Experiment gives bulk W (Im-3m) a band gap of 0 eV (a metal, no gap). GGA-PBE gives the (111) surface of alpha-tungsten (3.6 Å film) a calculated band gap of 0.0 eV.
GGA-PBEsol gives the (0001) surface of delta-Ni2Al3 (4.9 Å film) a calculated band gap of 0.0 eV.
HSE06@PBE predicts that the (100) surface of tetragonal Bi2OSe2 (P4/nmm) (8.1 Å film) has a calculated band gap of 1.4 eV.
As measured, bulk CsI3 (Pnma) has a band gap of 1.79 eV (single crystal). PBE0@PBE predicts that the (010) surface of orthorhombic cesium triiodide (CsI3) (Pnma) (10.2 Å film) has a calculated band gap of 3.4 eV.
Experimentally, bulk CdSe (P63mc) has a band gap of 1.74 eV (300 K). GGA-PBEsol gives the (10-10) surface of cadmoselite (cadmium selenide) (3.7 Å film) a calculated band gap of 1.7 eV.
r2SCAN+D3(BJ) predicts that monoclinic Ga8TeSSe6 (Cm) has a calculated band gap of 1.3 eV.
PBEsol0 gives SrZrO3 (Pnma) a calculated band gap of 5.9 eV.
In the lab, bulk Sn3N4 (Fd-3m) shows a band gap of 1.6 eV (powder, soft X-ray absorption and emission spectroscopy). GGA-PBE gives the (0001) surface of β-tin(IV) nitride (P63/m) (6.9 Å film) a calculated band gap of 0.3 eV.
B3PW91 predicts that tetragonal Al2SbAs (P-4m2) has a calculated band gap of 1.9 eV.
DFT-LDA predicts that a (0001) film of Mo3Sn (about 9 Å thick) has a calculated band gap of 0.0 eV.
GGA-PBE gives the (110) surface of orthorhombic Al2PAs (Pmn21) (13.6 Å film) a calculated band gap of 1.6 eV.
B3LYP gives Al3InSb4 (P-43m) a calculated band gap of 2.1 eV.
revTPSS gives the (11-20) surface of trigonal Cd2MgSeTe2 (P3m1) (8.9 Å film) a calculated band gap of 2.0 eV.
r2SCAN meta-GGA predicts that orthorhombic Ti6ZrHfN8 (Amm2) has a calculated band gap of 0.0 eV.
DFT-LDA gives cubic AlSc3N4 (Pm-3m) a calculated band gap of 0.2 eV.
GGA-PBEsol predicts that orthorhombic germanium (Ge) (Cmcm) has a calculated band gap of 0.0 eV.
In experiments on bulk ZrN (NaCl type, Fm-3m), the band gap is 0 eV (a metal, no gap). DFT-LDA gives the (110) surface of rock-salt ZrN (Fm-3m) (11.4 Å film) a calculated band gap of 0.0 eV.
HSE06 hybrid DFT gives monoclinic SnZrS2Se2 (Pm) a calculated band gap of 0.0 eV.
GGA-PBE gives the (11-20) surface of rhombohedral SnSiGe2 (R3m) (4.1 Å film, hydrogen-capped) a calculated band gap of 1.9 eV.
Measurements on bulk KSbS2 (C2/c) find a band gap of 1.67 eV (polycrystal, 300 K, database entry flagged as not calculated). PBE0@PBE gives the (001) surface of monoclinic KSbS2 (C2/c) (11.7 Å film) a calculated band gap of 2.8 eV.
HSE06@PBE predicts that the (11-20) surface of rhombohedral CdMgTe2 (R3m) (7.0 Å film) has a calculated band gap of 2.5 eV.
rev-vdW-DF2 predicts that a two-dimensional (2D) nanosheet of monoclinic MnP2GeSe6 (C2) (2 layers) has a calculated band gap of 0.5 eV.
GGA-PBEsol gives YAlO3 (R-3c) a calculated band gap of 5.1 eV.
In experiments on bulk C (diamond, Fd-3m), the band gap is 5.5 eV. HSE06@PBE predicts that the (110) surface of C (Fd-3m) (10.1 Å film, hydrogen-capped) has a calculated band gap of 2.8 eV.
When PtCo (P4/mmm) is measured, the band gap is 0 eV (metallic, no gap). GGA-PBEsol predicts that monoclinic PtCo (P2/m) has a calculated band gap of 0.0 eV.
PBE0@PBE predicts that rhombohedral Mg3CaTe8 (R-3) has a calculated band gap of 2.7 eV.
HSE06@PBE gives a (001) surface slab of zirconium oxide (ZrO2) (about 8 Å thick, with Hf for the outermost Zr) a calculated band gap of 5.1 eV.
When NiSbS (P213) is measured, the band gap is 0 eV (metallic, no gap). GGA-PBEsol gives ullmannite nickel antimony sulfide a calculated band gap of 0.0 eV.
r2SCAN+rVV10 predicts that H4CdZnO4 (P2/m) has a calculated band gap of 2.5 eV.
Experiment gives bulk ZnTe (F-43m) a band gap of 2.26 eV (298 K). GLLB-SC gives the (110) surface of sphalerite zinc telluride (10.9 Å film) a calculated band gap of 2.6 eV.
As measured, bulk NbC (NaCl type, Fm-3m) has a band gap of 0 eV (a metal, no gap). revPBE gives the (0001) surface of hexagonal niobium(IV) carbide (NbC) (P63/mmc) (6.7 Å film) a calculated band gap of 0.0 eV.
HSE03 predicts that In3Ga2N2As3 (Cm) has a calculated band gap of 0.0 eV.